First-principles data

[r2SCAN+rVV10] hexagonal vanadium diboride: volume per atom = 7.7 Å³ per atom; vs expt.: volume 7.93 Å³/atom (295 K, diffraction)
[DFT-PBEsol] Sc2HfIr4Al (R-3m): net spin moment = 0.00 μB/atom
[DFT (r2SCAN)] FeCoSi2 (2-1-16) surface (R3): E_surf = 2.18 J/m²
[DFT (r2SCAN)] LuRuSi3 (I4mm): volume per atom = 16.5 Å³ per atom
[anisotropic Eliashberg theory in r2SCAN] AlB2-type NbB2 (P6/mmm): superconducting transition temperature from anisotropic Eliashberg theory in r2SCAN, including any correction for spin-orbit coupling = 13.1 K
[DFT (r2SCAN)] LiBe (Fd-3m): r2SCAN square-wire resistivity ρ (w = 8 nm, T = 300 K) = 15.4 μΩ cm
[DFT (r2SCAN)] Mg2CoRhO6 (R3): net spin moment = 0.20 μB/atom
[hybrid DFT (HSE06)] TlFeS2 (C2/m): calculated direct gap Eg^dir = 2.44 eV, calculated Eg (with SOC) = 2.29 eV